DFT results

1. Ca2H3NO6 (P-62m): r²SCAN+D3(BJ)-ATM calculated smallest direct gap 3.907 eV
2. LiO4Br, sheet, on the lattice of LiO4I: PBE0@PBE calculated smallest direct gap 6.781 eV
3. CuAu-ordered AsGa2P, uniaxial strain ∥ [001]: +0.5%: HSE06@PBE calculated smallest direct gap 1.906 eV [lab value: GaP0.5As0.5 (alloy, F-43m): smallest direct gap = 2.04 eV (polycrystal, 1e+17 carriers per cm³, 300 K, electroreflectance)]
4. Al3As7Ga4 (R3m), R3m-type order, 14% pairs of dissimilar atoms: LAK calculated smallest direct gap 1.787 eV
5. cubic AlN (F-43m): HSE06@PBE calculated smallest direct gap 5.347 eV [lab value: AlN (F-43m): smallest direct gap = 5.93 eV (film, spectroscopic ellipsometry)]
6. O4SnZn2 (Pbam), (001) plane strained biaxially by -0.5%: HSE06@PBE calculated smallest direct gap 3.095 eV
7. SnGeSiN4 (Pm): GGA-PBE calculated smallest direct gap 1.513 eV
8. Al4SSe3 (P3m1): PBE+D3 calculated smallest direct gap 2.121 eV